[DFT (PBE)] Zn5MnSe2Te4 (Cm, no. 8): volume = 28 Å³ per atom
[CHGNet 0.3.0 (machine-learned potential)] Mo (molybdenum), at 3 GPa: volume = 16 Å³ per atom; vs experiment: Mo (Im-3m) at ambient pressure: volume = 15.58 Å³/atom (diffraction)
[GFN1-xTB (tight binding)] ordered Ge0.3125Si0.6875 (Pm, no. 6), -0.5% biaxial strain in the (001) plane: volume = 22 Å³ per atom
[DFT (PBE)] PtAuSn2 (P-3m1, no. 164): volume = 22 Å³ per atom
[DFT (PBE)] bct indium, at 4 GPa: volume = 25 Å³ per atom; vs experiment: In (I4/mmm) at ambient pressure: volume = 25.49 Å³/atom (diffraction)
[DFT (PBEsol)] ordered In0.25Al0.75N (Cm, no. 8), +3% uniaxial strain along [010]: volume = 12 Å³ per atom
[WC] La (lanthanum) (Im-3m, no. 229): volume = 35 Å³ per atom; vs experiment: La (Fm-3m): volume = 37.30 Å³/atom (diffraction)
[PBE+D3(BJ)] ordered WSe0.5Te1.5 (P3m1, no. 156), -1.6% biaxial strain in the (0001) plane: volume = 23 Å³ per atom
[DFT (r2SCAN)] VTa3Si4 (Pmmm, no. 47): volume = 15 Å³ per atom
[DFT (PBEsol)] MgGeN2 (magnesium germanium nitride) (P2_1/c, no. 14), -1% biaxial strain in the (010) plane: volume = 12 Å³ per atom
[PET-OMat-S (machine-learned potential)] Sr2Ag2CTe (P-6m2, no. 187): volume = 26 Å³ per atom
[PBE+U] GeCr2O4 (I2_12_12_1, no. 24): volume = 12 Å³ per atom
[PET-OMat-S (machine-learned potential)] InGa2P3 (P3m1, no. 156), -3% uniaxial strain along [0001]: volume = 22 Å³ per atom
[DFT (r2SCAN)] PdNi6Cu2Sn3 (P-3m1, no. 164), at 6 GPa: volume = 13 Å³ per atom
[PET-OMat-S+D3(BJ) (machine-learned potential)] ordered BiSbS1.5Se1.5 (R3m, no. 160), at 1 GPa: volume = 25 Å³ per atom
[PET-OMAD-S (machine-learned potential)] CsCdSb (P4/nmm, no. 129): volume = 35 Å³ per atom
[DFT (PBEsol)] HNiO2 (C2/m): volume = 8 Å³ per atom
[DFT (PBEsol)] double perovskite La2CrFeO6 (R-3): volume = 12 Å³ per atom
[PET-OMat-S (machine-learned potential)] Pd2RuNiGe2 (P-6m2): volume = 14 Å³ per atom
[MACE-MPA-0 (machine-learned potential)] Ta (Im-3m): volume = 18 Å³ per atom; vs experiment: volume = 18.01 Å³/atom (diffraction)
[MACE-MPA-0 (machine-learned potential)] TiVCo2Si2 (P21/m), +1% biaxial strain in the (001) plane: volume = 13 Å³ per atom
[GFN1-xTB (tight binding)] ordered Si0.5Ge0.5 (P6_3/mmc, no. 194): volume = 19 Å³ per atom
[DFT (PBEsol)] B3Al5N8 (Pm, no. 6): volume = 9 Å³ per atom
[PET-MAD-S 1.6 (machine-learned potential)] α-boron (R-3m, no. 166), -1.5% uniaxial strain along [1-100]: volume = 7 Å³ per atom; vs experiment: unstrained B (R-3m): volume = 7.32 Å³/atom (diffraction)